First-principles data

BaBiLuO6Sr [No. 216] was studied in DFT (PBEsol), where its mean high-frequency relative permittivity equals 4.965, its isotropically averaged refractive index n(λ → ∞) equals 2.228 and its refractive index difference n_e − n_o equals 0.000. Within DFT (r2SCAN), Al3As2GaSb2 [No. 25] (remark: doubtful) is found to have a mean high-frequency relative permittivity of 10.34 and an isotropically averaged refractive index n(λ → ∞) of 3.215. Within DFT (r2SCAN), AcClS [No. 216] is found to have a mean high-frequency relative permittivity of 4.323, an isotropically averaged refractive index n(λ → ∞) of 2.079 and a refractive index difference n_e − n_o of 0.000. CsF2H [No. 166] was studied in DFT (LDA), where its mean high-frequency relative permittivity equals 1.848, its isotropically averaged refractive index n(λ → ∞) equals 1.359 and its refractive index difference n_e − n_o equals 0.014. Within DFT (r2SCAN), Br3CsF6Rb2 [No. 12] is found to have a mean high-frequency relative permittivity of 2.118 and an isotropically averaged refractive index n(λ → ∞) of 1.455. BeNaP [No. 129] was studied in AK13, where its mean high-frequency relative permittivity equals 5.587 and its isotropically averaged refractive index n(λ → ∞) equals 2.364. AlInNb2O8 [No. 3] was studied in DFT (PBEsol), where its mean high-frequency relative permittivity equals 5.207 and its isotropically averaged refractive index n(λ → ∞) equals 2.282. TeZn [No. 87] was studied in N12 (remark: doubtful), where its mean high-frequency relative permittivity equals 7.141 and its isotropically averaged refractive index n(λ → ∞) equals 2.672. As measured, TeZn (F-43m) has a refractive index of 2.719 (at 2000 nm, 293 K, recommended fit to published measurements). As measured, TeZn (zincblende, F-43m) has an electronic permittivity of 7.3.